Computed values

With optB88-vdW, we obtain for orthorhombic BaSrZn$_{2}$O$_{2}$S$_{2}$ (space group Amm2) a harmonic mean of the directional hole effective masses of 0.655 m_0 and an excess enthalpy over a mechanical mixture of Cmcm SrZnOS and Cmcm BaZnOS of 5.973 meV per atom. Calculations on rhombohedral VAlO$_{3}$ (space group R$\bar{3}$) with PBEsol yield a V/N of 9.2 Å^3/atom. With r2SCAN, we obtain for the (100) surface of PtPdSi2 (space group Pmn21) (5.4 Å film) a density of states N(E) averaged over approximately E$_{F}$ ± 0.2 eV of 0.384 states/eV per atom. With SevenNet-0 (machine-learned potential), we obtain for Mg2ZnO3 (space group P-3m1) a V/N of 9.8 Å^3/atom. With r2SCAN, we obtain for Zr2MoW3N6 (space group Cm) a mass density of 11.71 g cm⁻³, a mean nearest-neighbour (NN) spacing of 2.186 Å, a lattice constant a of 15.05 Å, a lattice constant b of 2.956 Å, a c-axis lattice parameter of 5.829 Å and a cell angle beta (conventional cell) of 90.17 deg. Calculations on aluminum-site gallium (GaAl) in rhombohedral aluminium fluoride (substitution level 1/8) with r2SCAN yield a lattice constant a of 4.879 Å, a c-axis lattice parameter of 12.56 Å, an average distance from the dopant site to its 6 nearest neighbors of 1.879 Å and a lattice volume change on a per-atom basis of 0.922 %. With MACE-MPA-0 (machine-learned potential), we obtain for a neutral vacancy on the oxygen sublattice (VO) (site 1 of 4) in trigonal CdZn$_{3}$O$_{4}$ (space group P3m1) (32-atom supercell, elemental reference states) an E$_{f}$ of 3.92 eV. Calculations on β-gallium(II) selenide with HSE06 yield a computed max. energy gap near E$_{F}$ of 1.729 eV and a computed energy gap between occupied and unoccupied states of 1.729 eV. Measurements on it find a band gap of 2.0 eV. With PBEsol, we obtain for an orthorhombic Ga$_{2}$AlSb$_{3}$(010) slab (space group Imm2) (thickness t = 19.5 Å) a mean nearest-neighbour (NN) spacing of 2.642 Å, a height difference between the highest and lowest nuclei in the film of 17.89 Å and a smallest interatomic separation of 2.620 Å. With PBE, we obtain for a (001) slab of scandium mononitride (ScN) (roughly 9 Å in thickness, outermost Sc sites occupied by Y) an electron affinity χ of 2.15 eV. With r²SCANh, we obtain for gallium-site lead (PbGa) in wurtzite gallium(III) arsenide (space group P6$_{3}$mc) (substitution level 1/24) (remark: doubtful: the step to a band edge, which was taken from another method's bands, may not hold here) a computed max. energy gap near E$_{F}$ of 0.602 eV and a computed energy gap between occupied and unoccupied states of 0.000 eV. In the lab, undoped GaAs (phase not stated) shows a band gap of 1.4 eV (direct, absorption edge). Calculations on a cubic CsKSnCl$_{6}$(110) slab (space group F$\bar{4}$3m) (thickness t = 11.1 Å) with PBE0@PBE yield an electron affinity χ of 3.91 eV. Calculations on the (110) surface of WGeSi (space group I4mm) (7.0 Å film) with PBE yield a density of states N(E) averaged over approximately E$_{F}$ ± 0.2 eV of 0.659 states/eV per atom. Calculations on orthorhombic TiMo (space group Cmmm) with PBEsol yield a computed band gap E$_{g}$ of 0.00 eV. Calculations on zinc-site silver (AgZn) in tetragonal TiZnGa$_{2}$ (space group P4/mmm) (substitution level 1/8) with PBE yield a lattice constant a of 3.987 Å, a c-axis lattice parameter of 3.882 Å, an average distance from the dopant site to its 12 nearest neighbors of 2.816 Å and a lattice volume change on a per-atom basis of 0.981 %. With r²SCAN+D4, we obtain for a freestanding sheet of rhombohedral Sb$_{2}$SeTe$_{2}$ (space group R$\bar{3}$m) (2 ML) an electron affinity χ of 4.62 eV. With r²SCAN+rVV10, we obtain for a freestanding sheet of rhombohedral tantalum(IV) sulfide (TaS$_{2}$) (space group R$\bar{3}$m) (1-layer slab) a density of states N(E) averaged over approximately E$_{F}$ ± 0.2 eV of 0.469 states/eV per atom. Calculations on a neutral vacancy on the tungsten sublattice (VW) in ω-tungsten diboride (B-rich limit, 48-atom supercell) with LDA (remark: doubtful: it includes the strain energy of another functional's geometry) yield an E$_{f}$ of 1.59 eV. With SCAN, we obtain for HfSn5C6 (space group P31m) (remark: doubtful: it includes the strain energy of another functional's geometry) an excess enthalpy over a mechanical mixture of P63mc SnC and P63mc HfC of 85.58 meV per atom. With MACE-MPA-0 (machine-learned potential), we obtain for the (100) surface of Ti5NbN6 (space group C2/m) (6.4 Å film) a surface energy of 1.35 J/m2. Calculations on CaPbF4 (space group P21/m) with PBEsol yield a computed min. direct gap of 4.969 eV. Calculations on a freestanding sheet of orthorhombic tin(II) sulfide (space group Pnma) (2 ML) with HSE06 yield a computed min. direct gap of 1.990 eV. In experiments on bulk SnS (orthorhombic layered Pmcn, Pnma), the smallest direct gap is 1.29 eV (300 K, polarised photoluminescence). Calculations on P substituting for S in ZnCo2S4 (space group I41/amd) (1 in 16) with PBEsol (remark: doubtful) yield a net spin magnetization integrated over the cell of 0.144 μB and a largest atomic spin magnetic moment of 0.020 μB. With AM05, we obtain for a neutral vacancy on the oxygen sublattice (VO) (next to 1 Mg and 3 Zn) in rhombohedral MgZnO$_{2}$ (space group R3m) (+3% biaxial strain in the (0001) plane (cubic {111}), 28-atom supercell, referenced to the pure elements) (remark: doubtful: it includes the strain energy of another functional's geometry) an E$_{f}$ of 4.72 eV.